| crystal | space group | case | measured | theory | remark | work function Φ [eV] |
|---|---|---|---|---|---|---|
| FeCoPd2 | I4/mmm | (100) surface, 5.6 Å film | - | r²SCAN | - | 4.60 |
| monoclinic PtV₂S₆ | C2/m, #12 | two-dimensional (2D) nanosheet, 2 ML | - | rVV10 | - | 5.67 |
| rhombohedral Co₃Ga₄ | R3̄m, #166 | (0001) surface plane, 19.2 Å thick | - | DFT-LDA | - | 4.95 |
| TaOsSb | - | film, in (110) orientation,, about 13 Å thick, orientation given in the ordered crystal's axes, with arsenic in place of the outermost antimony | - | r²SCAN | - | 4.17 |
| tetragonal ordered MgIn₀.₇₅Ga₀.₂₅ | P4/mmm, #123 | (110) surface plane, 11.3 Å thick | - | r2SCAN+rVV10 | - | 4.04 |
| rutile MoO₂ | - | (101) surface plane, 5.2 Å thick | MoO2 (monoclinic distorted rutile, P21/c): work function = 5.15 eV (VLEED) | GGA-PBEsol | - | 4.41 |
| NbW | - | film, in (010) orientation,, thickness ≈ 11 Å, indexed as {100} in the underlying cubic cell, Mo substituted for the outermost W | - | r²SCAN | - | 3.90 |
| Ta2Se | P4/nmm | sheet, 2 layers | - | rVV10 | - | 3.82 |
| Zr4Co | Ibam | (010) surface, 6.3 Å film | - | DFT-LDA | - | 2.98 |
| Sr2MgSn | Fm-3m | (110) surface, 11.3 Å film | - | TM | - | 2.90 |
| hexagonal Ta₂MoN₃ | P6̄m2, #187 | (112̄0) surface plane, 5.8 Å thick | - | r²SCAN | - | 4.46 |
| tetragonal Cr₂As | P4/nmm, #129 | (001) surface plane, 6.2 Å thick | - | TASK | doubtful | 3.51 |